Compound	Symmetry	System	lab value	Method	Remark	Computed energy band gap [eV]
NaInSbH	P6_3mc	cell parameters taken from NaInAsH	-	TPSSh	-	1.1
TaMoNiAl	F-43m	+1.5% [001] uniaxial strain	-	HSE06 hybrid DFT	-	0.0
TiV3In2Si2	P3m1	-	-	r2SCAN+D3(BJ)	-	0.0
CO2	C2/c	at 6 GPa	-	revM11	-	14.1
InSbSe3	P3m1	-	InSbSe3 (Pnma): band gap = 0.92 eV (optical measurement)	HSE06+D3(BJ)	-	0.8
MnFe2PdPt2	P4mm	cell parameters taken from MnFe2PdNi2	-	HSE06 hybrid DFT	doubtful: it relaxed to a cell whose proportions differ from the given one's by over 8%	0.0
C6H16O14	P-1	-1.5% biaxial strain in the (001) plane, other dimensions held	-	HSE06+D3(BJ)	-	6.8
Ba5Bi2O2	P4/mmm	-	-	MS-B86bl	-	0.4